SevenNet-l3i5 (machine-learned potential) predicts that Cd3ZnTe4 [R3m] has a shear modulus (Hill average) of 13.24 GPa, a Young's modulus (Hill average) of 35.42 GPa, an elastic constant C11 of 57.40 GPa, an elastic constant C12 of 27.38 GPa, an elastic constant C13 of 23.49 GPa and an elastic constant C33 of 63.38 GPa.
MACE-MPA-0+D3(BJ) (machine-learned potential) predicts that Si6H12N3OP [R3m] (remark: doubtful: it relaxed to a cell whose proportions differ from the given one's by over 8%) has a formation energy of -0.36 eV per atom.
DFT-r2SCAN gives Li2AlH5 [P4/mmm] a theoretical smallest direct gap of 2.651 eV.
DFT-r2SCAN predicts that Bi2WO6 [Aea2] (+2% biaxial strain in the (100) plane) has a volume of 14.4 Å³ per atom. Experimentally, unstrained Bi2WO6 (Pca21) has a volume of 13.55 Å³/atom (diffraction).
DFT-r2SCAN predicts that In2Ga2PSb3 [R-3m] has a lattice constant a of 4.001 Å, a lattice constant c of 41.59 Å, a density of 6.611 g/cm³ and a mean distance to the nearest neighbour of 2.795 Å.
DFT-r2SCAN gives Heusler MnPd2In (ε_biax = +3% in the (001) plane) a density of states within about 0.2 eV of the Fermi level of 0.445 states/eV per atom, a mean Fermi velocity of 7.672 10⁵ m/s, a spin polarisation near the Fermi level of -21.07 %, a largest spin moment on one atom of 4.321 μB, an orbital moment of the most magnetic element of 0.006 μB and an energy relative to the unstrained cell of 6.141 meV/atom. In the lab, unstrained MnPd2In (cubic, Fm-3m) shows an ordered moment of 4.3 μB (for Mn, 4.2 K).
r²SCAN-L predicts that MoAl5 [R-3c] has a density of states within about 0.4 eV of the Fermi level of 0.273 states/eV per atom.
DFT-r2SCAN predicts that Ta4Co [I4/m] has a net magnetic moment of 0.25 μB per atom.
EV93 predicts that Mn5Cr [Cmmm] has a density of states within about 0.2 eV of the Fermi level of 1.482 states/eV per atom.
DFT-PBEsol gives Mg2Zr2NiPdIn2 [P-4m2] a reflectance at 589 nm of 47.99 %, a refractive index at 589 nm of 3.218, an extinction coefficient at 589 nm of 2.638, a refractive index at 193 nm of 1.257 and an extinction coefficient at 193 nm of 2.367.
DFT (LDA) predicts that La2CrIr3P4 [P-4m2] has a theoretical band gap of 0.00 eV.
DFT-HSE06 predicts that Ti2TeSe [P-6m2] has a density of states within about 0.2 eV of the Fermi level of 0.380 states/eV per atom and a mean Fermi velocity of 3.249 10⁵ m/s.
PET-OMat-S (machine-learned potential) gives CrAu5 [Cmmm] (-3.6% axial strain in the [010] direction) an energy relative to the unstrained cell of 2.979 meV/atom and a uniaxial stress, positive in tension of -1.362 GPa.
TASK gives Ca3MgZn2N2As2 [Pm] a hole mass (harmonic mean over directions) of 0.275 m_e.
DD-RSH-CAM gives RbCdInI4Br2 [C2] (+0.75% biaxial strain in the (001) plane) a theoretical smallest direct gap of 4.122 eV.
PET-OMat-S (machine-learned potential) predicts that Sc3PtZn2 [P-3m1] (remark: without LO-TO splitting) has a highest zone-center phonon frequency of 236 cm⁻¹.
DFT-PBEsol predicts that Li6Ba4TaNbN8 [C2] has an onset of strong absorption (10 per μm) of 2.825 eV, a reflectance at 589 nm of 23.17 %, a refractive index at 589 nm of 2.856, an extinction coefficient at 589 nm of 0.000, a refractive index at 193 nm of 1.913 and an extinction coefficient at 193 nm of 1.811.
DFT-HSE06 gives CdHgTe2 [P4/mmm] a density of states within about 0.2 eV of the Fermi level of 0.360 states/eV per atom and a mean Fermi velocity of 7.308 10⁵ m/s.
MN15-L gives RhPt2Cu4Ni [I4/mmm] (-1.5% biaxial strain in the (001) plane, other dimensions held) a density of states within about 0.2 eV of the Fermi level of 1.161 states/eV per atom.
DFT-HSE06 predicts that Nb5Ag3 [Cmm2] (constrained to the W5Ag3 lattice) has a density of states within about 0.2 eV of the Fermi level of 0.652 states/eV per atom.
DFT-PBEsol predicts that TiSnO4 [I-4m2] has a volume of 12.6 Å³ per atom.
DFT-r2SCAN gives Sc4NiPt2Au [R-3m] a volume of 17.7 Å³ per atom.
DFT-HSE06 predicts that TaPd3 [Pmmn] has a theoretical band gap of 0.00 eV.
PBEsol+D3 predicts that zinc metasilicate ilmenite (+2% biaxial (10-10) strain at constant perpendicular cell length) has a mean electron effective mass of 0.32 electron masses.
HSE03 predicts that Sr5S4Se [C2/m] has a theoretical band gap of 3.09 eV.
PET-MAD-S 1.6+D3(BJ) (machine-learned potential) gives CaMgSi2P4 [I-4] a lowest optical phonon at the zone centre (negative if imaginary) of 99.00 cm⁻¹.
DFT-HSE06 gives Al8P5As3 [Amm2] (constrained to the Al8P5Sb3 lattice) a theoretical band gap of 2.23 eV.
DFT-r2SCAN gives BaZnGa2Ge [F222] (ordered variant in F222) a volume of 22.2 Å³ per atom.
DFT-HSE06 gives Cu5Fe [Cmmm] a volume of 12.4 Å³ per atom.
OFR2 gives Ta5V4Co [P4/mmm] (on the lattice of Ta5Mn4Co) a density of states within about 0.2 eV of the Fermi level of 1.193 states/eV per atom.
PET-OMat-S (machine-learned potential) gives NiMn2TiO6 [R3] a bulk modulus of 163 GPa.
DSH predicts that Na3TeF [Pm-3m] (ε_biax = +0.5% in the (001) plane) has a theoretical band gap of 3.86 eV.